Calculated properties

| Compound | Space group | Case | Theory | Remark | Result | measured |
|---|---|---|---|---|---|---|
| Si2CO6 | C222 | - | r2SCAN+rVV10 | - | CBM effective mass 0.53 m0 | - |
| W2MoN3 | Imm2 | - | r²SCAN | - | density of states within about 0.4 eV of the Fermi energy 0.521 states/eV per atom | - |
| Zn6S3Se2Te | P3m1 | - | HSE03 | - | calculated E_gap 0.93 eV | - |
| ordered Sc0.5In0.5N | C2/m | - | LDA | - | atomic volume 11.6 Å³/atom | - |
| Nd2CoO4 | Fmmm | - | GGA-PBEsol | not the ground state | atomic volume 12.1 Å³/atom | - |
| Ca2In2O5 | Pmm2 | - | LDA | - | calculated smallest direct gap 1.340 eV | - |
| MoS2 | - | sheet, -1.2% biaxial strain in its plane | RPBE | - | CBM effective mass 0.50 m0 | - |
| BaO2 | Pnma | at p = 4.5 GPa | GGA-PBE | - | atomic volume 16.0 Å³/atom | BaO2 (I4/mmm) at ambient pressure: volume = 16.33 Å³/atom (diffraction) |
| ordered In0.5Al0.5P | Pmn21 | - | HSE06@PBE | - | calculated smallest direct gap 2.294 eV | In0.5Al0.5P (alloy, F-43m): smallest direct gap = 2.61 eV (film, 6e+17 carriers per cm³, p-type cladding layer in laser structure, photoreflectance) |
| Mn2Al4O9 | Pbam | - | PBE+U | - | magnetic moment 0.53 μB per atom | - |
| Cu3PAs | P-6m2 | - | GGA-PBE | - | density of states within about 0.2 eV of the Fermi energy 0.758 states/eV per atom | - |
| Ti4CN3 | R-3m | +1.5% biaxial strain in the (0001) plane | LDA | - | density of states within about 0.2 eV of the Fermi energy 0.373 states/eV per atom | - |